Calculated properties

With r²SCAN+rVV10, we obtain for AgBi3 [Imm2] a volume of 28.8 Å³ per atom.
With r2SCAN meta-GGA, we obtain for B56Mg8N [Pmm2] (nonmagnetic calculation) a volume of 7.9 Å³ per atom.
Calculations on MgRu5V4 [P4/mmm] with r2SCAN meta-GGA yield a volume of 13.7 Å³ per atom.
In the lab, AgBaBi (P63/mmc) shows a volume of 32.17 Å³/atom (293 K, diffraction). With r2SCAN meta-GGA, we obtain for AgBaBi [P63/mmc] a volume of 33.5 Å³ per atom.